DFT results

- rhombohedral MgCN2 (R-3m, #166): DFT (LDA) hole mass (harmonic mean over directions) 1.263 m_e
- rhombohedral KTlBa2Br6 (R3, #146), at the lattice parameters of KTlPb2Br6: DFT-HSE06 computed smallest direct gap 5.034 eV
- cubic TaIrSi (F-43m, #216), -3% uniaxial strain parallel to [111]: DFT-PBEsol energy relative to the unstrained cell 14.60 meV/atom, uniaxial stress, positive in tension -8.959 GPa
- wurtzite BeS, P = 3 GPa: HSE06+BSE binding energy of the lowest direct exciton 0.427 eV, refractive index at 589 nm with excitons 2.495
- NiSnO3 (R3c): DFT-r2SCAN (remark: not the ground state) formation energy -1.56 eV per atom
- Ba2InO3Br (P4/nmm): DFT-PBEsol static dielectric constant 27.4
- Sr3BN3 (P4/mmm): DFT-r2SCAN (remark: without LO-TO splitting) highest zone-center phonon frequency 1697 cm⁻¹
- GeVAsO6 (P312): DFT-HSE06 computed band gap 0.88 eV
- hexagonal Al3AsSb2 (P63mc, #186): HISS computed smallest direct gap 1.378 eV, hole mass (harmonic mean over directions) 0.262 m_e
- monoclinic Ge2BiSbTe5 (Cm, #8): DFT-HSE06 formation energy -0.08 eV per atom
- Pt2Au3 (R-3m), -1% biaxial strain in the (0001) plane: OFR2 volume 16.1 Å³ per atom
- cubic MgZn2Ir (Fm-3m, #225): DFT-r2SCAN volume 14.4 Å³ per atom
- monoclinic SrCO3 (C2/m, #12): DFT-r2SCAN formation energy -2.45 eV per atom [experiment: SrCO3 (strontianite, Pnma): formation enthalpy = -1216 kJ/mol, or -2.5214 eV/atom (298.15 K)]
- rhombohedral AgScSe2 (R-3m, #166): DFT-r2SCAN lowest optical phonon at the zone centre (negative if imaginary) 47.71 cm⁻¹
- hexagonal Sc2TeS (P63/mmc, #194): BEEF-vdW formation energy -1.55 eV per atom
- La2CuAuZn4SnGe (Amm2): DFT-r2SCAN formation energy -0.55 eV per atom
- orthorhombic Ca2ThTe4 (Cmmm, #65): r2SCAN+D3(BJ)-ATM hole mass (harmonic mean over directions) 1.006 m_e
- rhombohedral TaO (R-3m, #166), P = 4 GPa: DFT-r2SCAN (remark: without LO-TO splitting) highest zone-center phonon frequency 368 cm⁻¹
- tetragonal Na2AlGaTe4 (I-42m, #121): WC volume 27.8 Å³ per atom
- rhombohedral Ca2LaTaO6 (R-3, #148), P = 10 GPa: DD-RSH-CAM+SOC computed smallest direct gap 6.881 eV
- tetragonal Ti3Zn2Ga (P4/mmm, #123), (001) in-plane biaxial strain of -0.75%: DFT-PBEsol lowest optical phonon at the zone centre (negative if imaginary) 107.3 cm⁻¹
- RbMgAgTe2 (I-4m2), -1% uniaxial strain along [001]: DFT-r2SCAN lowest optical phonon at the zone centre (negative if imaginary) 44.84 cm⁻¹, mean electronic relative permittivity 5.419, long-wavelength refractive index (mean over directions) 2.328
- orthorhombic InGa3NP2As (Pmm2, #25), (001) in-plane biaxial strain of +3%: MACE-MPA-0 (machine-learned potential) volume 20.5 Å³ per atom
- orthorhombic AgInSTe (I212121, #24): DFT-r2SCAN (remark: without LO-TO splitting) highest zone-center phonon frequency 290 cm⁻¹
- monoclinic CsNa2TlCl4 (P2/m, #10): DFT-HSE06 computed band gap 4.64 eV
- tetragonal SnGeSi4 (I-4m2, #119): DFT-r2SCAN formation energy 0.09 eV per atom
- tetragonal YRu2GeSi (I4mm, #107): PET-OMat-S (machine-learned potential) lowest optical phonon at the zone centre (negative if imaginary) 122.9 cm⁻¹
- tetradymite-type Bi2Se2Te, +1.2% shear, axes [1-100] and [11-20]: GFN1-xTB (tight binding) (remark: without LO-TO splitting) highest zone-center phonon frequency 208 cm⁻¹ [experiment: unstrained Bi2Se2Te (rhombohedral tetradymite-type, R-3m): highest zone-centre phonon = 159 cm⁻¹ (300 K, polarised micro-Raman)]
- tetragonal ZrRh2Li (P4/mmm, #123), +3.6% shear, axes [110] and [001]: DFT-r2SCAN (remark: without LO-TO splitting) highest zone-center phonon frequency 448 cm⁻¹
- rutile TaO2 (P42/mnm): DFT-HSE06 volume 11.7 Å³ per atom [experiment: TaO2 (I41/a): volume = 11.31 Å³/atom (diffraction)]
- rhombohedral TlFeB2O6 (R-3, #148): DFT-HSE06 (remark: not the ground state; without LO-TO splitting) highest zone-center phonon frequency 1240 cm⁻¹
- MgPb2Br5Cl (Cm): SCAN+rVV10 hole mass (harmonic mean over directions) 1.119 m_e